rhombohedral LaAlO3 (+1% isotropic strain within the (0001) plane) was studied in PBEsol, where its computed band-gap energy equals 3.99 eV. Measurements on unstrained LaAlO3 (R-3c) find a band gap of 5.6 eV (single crystal, optical measurement).

Li3Au (No. 225) (+3% axial strain in the [001] direction) was studied in PBE, where its DOS within ~0.2 eV of E_F equals 0.329 states/eV per atom, its mean carrier speed at the Fermi energy equals 7.409 10⁵ m/s, its strain energy per atom equals 0.380 meV per atom and its tension-positive uniaxial stress equals 0.237 GPa.

InAlN2 (No. 156) (-1.2% isotropic strain within the (10-10) plane) was studied in PBEsol, where its atomic volume equals 12.7 Å³ per atom.

Within PBEsol, Pt2Al3 (No. 164) is found to have a basal-plane ρ_e-ph at 300 K of 5.266 uOhm cm, a phonon contribution to the c-axis resistivity at 300 K of 9.350 uOhm cm, a λ of 0.168 and an electron MFP at 300 K of 29.45 nm.